First-principles data

| Crystal | Symmetry | Case | Theory | Remark | Result | experimental value |
|---|---|---|---|---|---|---|
| NaBa2Cu3S5 | C2/m | - | BLYP | - | unit cell dimension a 16.952 Å; lattice constant b 5.730 Å; cell parameter along the c axis 10.631 Å; ∠(a, c) 98.47 degrees | - |
| YNiSi3 | Cmmm, no. 65 | - | rVV10 | - | mean atomic volume 16.7 A^3/atom | YNiSi3 (Amm2): volume 16.59 Å³/atom (diffraction) |
| rock-salt MnO | - | - | r2SCAN | - | cohesive energy 4.91 eV per atom | cohesive energy 918.8 kJ/mol (atomization enthalpy from thermochemical formation enthalpies) |
| Th7Rh3 | P63mc | - | vdW-DF2 | - | mean atomic volume 30.4 A^3/atom | volume 27.40 Å³/atom (diffraction) |
| calomel (HgCl) | - | - | r²SCANh | - | ΔE_f -0.73 eV per atom | formation enthalpy -265.4 kJ/mol for Hg2Cl2, or -0.6877 eV/atom (298 K) |
| CrCl2 | Pnnm, no. 58 | - | revPBE | it relaxed far from the starting structure | mean atomic volume 44.2 A^3/atom | volume 22.88 Å³/atom (diffraction) |
| zinc-blende ZnS | - | - | r²SCAN+rVV10 | - | c33 110 GPa; c44 49.9 GPa; c66 49.9 GPa | C44 46.1 GPa (at room temperature, on a single crystal) |
| thenardite-type Ag2SO4 | - | - | revPBE+D3 | - | mean atomic volume 14.0 A^3/atom | volume 13.40 Å³/atom (diffraction) |
| InP | - | geometry optimized at the r²SCAN+rVV10 level | QSGW with the vertex | - | theoretical bandgap energy 1.45 eV | band gap 1.34 eV (zinc blende, 300 K) |
| Fe3P | I-4 | - | HSE06+D3 | - | mean atomic volume 11.5 A^3/atom | - |
| CeCu2Si2 | I4/mmm, no. 139 | - | r²SCANh | - | unit cell dimension a 4.093 Å; cell parameter along the c axis 9.886 Å | a = 4.103, c = 9.926 Å (ThCr2Si2 type, polycrystal, cast sample, <200 ppm Fe, X-ray Guinier powder) |
| Sm2Mn3Sb4S12 | C2/m, no. 12 | - | revPBE+D3 | D3 may have made this false; 4f moments left out | spin magnetic moment of Mn 3.94 Bohr magnetons | - |
| alpha-ZrSi | Pnma | - | PBE+D3 | - | ΔE_f -1.04 eV per atom | formation enthalpy -37 kcal/mol, or -0.802 eV/atom (FeB type, 298 K) |
| AlN | F-43m | - | revPBE+D3 | without LO-TO splitting | highest phonon wavenumber at q = 0 (without LO–TO splitting) 665 1/cm | AlN (F-43m): highest zone-centre phonon 646 cm⁻¹ (film, infrared spectroscopic ellipsometry) |
| GaNb4S8 | F-43m | - | vdW-DF2 | - | spin magnetic moment of Nb 0.00 Bohr magnetons | - |
| BaEr2ZnO5 | Pnma, no. 62 | - | PBE+D3 | of the electrons alone, at long wavelengths | index of refraction (n) 2.13; Δn 0.0230 | - |